formula  symmetry  case  experiment  functional  theoretical band gap [eV]
Sn$_2$HfSiO$_6$  R3  -  -  LAK  2.24
HfCdZn  P4/nmm  -  -  HSE  0.00
Ba$_2$Ga$_4$SeS$_3$Te$_4$  Pm  -  -  HSE  2.09
BaCaAg$_2$AsP  C2/m  -  -  evGW0@r²SCAN  0.29
CsIO$_3$  R3m  -  band gap 4.2 eV (powder)  DD-r²SCANH  5.69
SnGeSi  C2/m  -0.8% biaxial strain in the (100) plane  -  HSE  0.47
L10 MnNi  P4/mmm  -  MnNi (L1_0, P4/mmm): band gap 0 eV (a metal, no gap)  AM05  0.00
B$_2$AlP$_2$As  I-4m2  -  -  optB88-vdW  0.80
Cu2Ga  P-3m1  -  -  HSE  0.00
Ge3S5Se  Cm  -  -  HSE  0.96
HgZnCdSe$_3$  Cc  -  -  HSE  1.10
SiGe$_4$C  Cm  -  -  r²SCAN  0.00
BaSrCd$_4$N$_4$  C2/m  -  -  GAM  0.00
LaBN$_2$  R-3m  -2.25% biaxial strain in the (10-10) plane  -  M08-HX  5.33
Cs2NaRhF6  Fm-3m  -  -  HSE  4.41
La$_2$CuGaAl$_6$  P4mm  -  -  HSE  0.00
Ta$_2$C  Fd-3m  -  Ta2C (hexagonal L'3 type, P63/mmc): band gap 0 eV (a metal, no gap)  GGA-PBEsol  0.00
V$_3$CrB$_8$  P6/mmm  -  -  HSE  0.00
Pb$_3$Sn$_2$Se$_4$Te  R3m  +4.5% shear strain between [0001] and [1-100]  -  HSE  0.45
NbRu$_2$Mo$_3$  Amm2  -  -  HISS  0.00
CaYRu2Si2  P4mm  -  -  GGA-PBEsol  0.00
SrN$_3$Br  P2$_1$/m  on the lattice of SrN3Cl  -  DD-r²SCANH  6.37
Al$_3$GaP$_2$As$_2$  Pmm2  -  -  HSE  2.12
Mg2CdSe2Te  Cmc21  -3% uniaxial strain along [100], other dimensions held  -  DD-RSH-CAM+SOC  3.20